DFT results

formula; space group; case; functional; remark; result; measured
Cd3HgSe4; Pm-3m; -; DFT-PBEsol; doubtful: the cell and its end members may not have kept one structure; ΔE_mix vs. Fm-3m CdSe and Fm-3m HgSe 1.710 meV per atom; -
trigonal Si6GeC5; P31m, no. 157; -; DFT-HSE06; -; "max. Γ phonon freq. (computed cell) 828.2 cm^-1; ΔE_mix vs. P63mc SiC and P63mc SiGe 231.7 meV per atom"; -
tetragonal V5Pt3; P-4m2, no. 115; -; DFT-PBEsol; -; "DOS within ~0.2 eV of EF 1.423 states/eV per atom; arithmetic mean of the Voigt and Reuss shear moduli 80.41 GPa; isotropic Young's modulus in the Voigt–Reuss–Hill (VRH) scheme 217.6 GPa; elastic stiffness c11 409.9 GPa; elastic stiffness c12 133.2 GPa; elastic stiffness c13 196.3 GPa"; -
FeRhCoSi; F-43m; +2% uniaxial strain along [001], other dimensions held; DFT-r2SCAN; -; magnetization M 1.4 μ_B/atom; -
tetragonal ordered Mg0.25Cd0.5Hg0.25Te; P-42m, no. 111; pressure: 2 GPa; DFT-r2SCAN; -; minimum optical phonon frequency ω_min at the Γ point (imaginary modes negative) 18.19 cm^-1; -
tetragonal CoNiAg; I4mm, no. 107; -; DFT-r2SCAN; -; V/N 13 Å3/atom; -
monoclinic ordered Bi2Se1.5S0.5Te; Pm, no. 6; -; r2SCAN+D3(BJ); -; formation energy -0.3 eV atom⁻¹; -
ZrTa2N; P4/nmm; -; DFT-r2SCAN; -; minimum optical phonon frequency ω_min at the Γ point (imaginary modes negative) 76.46 cm^-1; -
monoclinic Tl2HfCl2Br4; C2/m, no. 12; -; DFT-PBEsol; -; V/N 30 Å3/atom; -
triclinic Ag4S3O3; P1, no. 1; biaxially strained by +1% in the (100) plane; TASK; -; calculated lowest direct bandgap 0.373 eV; -
orthorhombic Rh3AsP; I2_12_12_1, no. 24; -; PET-MAD-S 1.6 (machine-learned potential); -; incompressibility 193 GPa; -
orthorhombic Sn2GePb5; Cmm2, no. 35; biaxially strained by +3% in the (001) plane; DFT-r2SCAN; -; V/N 38 Å3/atom; -
trigonal Ga4N3As; P3m1, no. 156; biaxially strained by +3% in the (10-10) plane; SevenNet-l3i5 (machine-learned potential); -; V/N 14 Å3/atom; -
cubic tantalum(III) nitride; Pm-3m, no. 221; -; DFT-HSE06; -; V/N 13 Å3/atom; TaN (P6/mmm): volume 11.31 Å³/atom (diffraction)
Zr4O2SbS; P-6m2; -; DFT-PBEsol; -; "minimum optical phonon frequency ω_min at the Γ point (imaginary modes negative) 88.62 cm^-1; ρab (phonon-limited, 300 K) 99.90 μΩ·cm; λep 0.915; average distance an electron travels between collisions at 300 K 2.406 nm"; -
tetragonal Cs2MoOBr5; I4mm, no. 107; -; DFT-HSE06; -; magnetization M 0.1 μ_B/atom; -